Computed values

TiAl [P-6m2, No. 187] by DFT-r2SCAN → cell volume per atom 16.6 A^3/atom
B2 FeRh, biaxial ε_∥ = -1.5%, (001) plane by DFT-r2SCAN → cell volume per atom 13.2 A^3/atom [measured: unstrained FeRh (Pm-3m): volume 13.41 Å³/atom (diffraction)]
AlBN2 [P-6m2, No. 187] by rev-vdW-DF2 → cell volume per atom 12.4 A^3/atom
paraelectric LiNbO3 [R-3c] by DFT (LDA) → cell volume per atom 10.3 A^3/atom [measured: volume 10.29 Å³/atom (diffraction)]
Ti3SiSe8 [C2/m, No. 12], biaxial ε_∥ = -2.4%, (100) plane by DFT-PBEsol → cell volume per atom 20.1 A^3/atom
CaH2 [Fm-3m, No. 225] by PET-MAD-S 1.6 (machine-learned potential) → cell volume per atom 13.0 A^3/atom [measured: CaH2 (Pnma): volume 11.98 Å³/atom (diffraction)]
CuAu3 [Pm-3m] by MACE-MPA-0 (machine-learned potential) → cell volume per atom 16.7 A^3/atom [measured: volume 17.07 Å³/atom (diffraction)]
CuScF4 [R-3m, No. 166] by DFT-PBEsol → cell volume per atom 11.5 A^3/atom